[r2SCAN] NbRu₅ [P-62m]: volume = 14.2 Å³ per atom
[PBEsol] LaAu2Zn3 [P6/mmm]: volume = 18.7 Å³ per atom
[LDA] Al₅AsInSb₅ [P3m1], biaxial ε_∥ = +3%, (11-20) plane: volume = 29.4 Å³ per atom
[r2SCAN] OV [P4/nmm]: volume = 8.9 Å³ per atom [experiment: OV (Fm-3m): volume 8.57 Å³/atom (diffraction)]